First-principles data

formula	symmetry	case	measured	functional	average volume per atom [Å^3/atom]
Ni2Zn3Ge	Fd-3m	-	-	r2SCAN+rVV10	13
CsTa4Te8	P-6m2, No. 187	-	-	r2SCAN+rVV10	36
Li10Zn21Ga6TeO38	P3, No. 143	-	-	r²SCAN	11
RbKCuP	Pbcm, No. 57	-	-	r2SCAN+rVV10	27
BiRh2Te3	Pc, No. 7	-	-	GGA-PBEsol	23
gallium vanadate	I-4, No. 82	-	-	r2SCAN+U	19
Ba4Ti2Nb4O13	Fmm2, No. 42	-	-	r²SCAN	14
Ag3Zr2O6	P-31m, No. 162	-	-	r²SCAN	17
ZnCl2	P42/nmc	-	ZnCl2 (P21/c): volume 25.10 Å³/atom (diffraction)	r2SCAN+rVV10	24
Ga4AsPS3	Pca21	-	-	r2SCAN+rVV10	22
Ba3Sc2Te2O12	P-6m2, No. 187	-	-	r²SCAN	16
Ti4IrB3C2	P-3m1	-	-	r²SCAN	10
Sr4Ru7Sb8	C2/m, No. 12	-	-	r²SCAN	24
Hf9V11Si10	Pmm2, No. 25	-	-	r²SCAN	16
Ti2MoTe2S4	R-3m, No. 166	-	-	r2SCAN+rVV10	21
Zr4Cu4In3Ge	P-43m, No. 215	-	-	r²SCAN	19
NaRh3O6	Pmm2, No. 25	-	-	r²SCAN	13
Bi2Si4O11	P42/m, No. 84	-	-	r²SCAN	17
LiY2AgTe4	P-4, No. 81	-	-	r2SCAN+rVV10	30
Y25Al6Zr3N24	P-3m1	-	-	r²SCAN	15
B3AsP2	P3m1, No. 156	-	-	r²SCAN	12
Na4Al3Ge3O14H	Cc	no spin	-	r²SCAN	14
ZnBeScAlO5	Pbam, No. 55	-	-	r²SCAN	10
YZrGe2	Pmn21, No. 31	-	-	r²SCAN	21
La2W2O9	P-1, No. 2	-	volume 13.37 Å³/atom (293 K, diffraction)	HSE06	14
Zn2Ni11O13	Immm, No. 71	-	-	r2SCAN+U	9
InGaTeSe	Pnma, No. 62	-	-	r²SCAN	32
Fe4B6O13	I-42m, No. 121	-	-	r2SCAN+U	9
AgTaS2	P63mc, No. 186	-	-	r2SCAN+rVV10	18
YSi3	Cmcm, No. 63	-	-	r2SCAN+rVV10	19
CoAuO2	P63/mmc, No. 194	no spin	-	r2SCAN+rVV10	11
CaY2O2	I4/mmm, No. 139	-	-	r²SCAN	26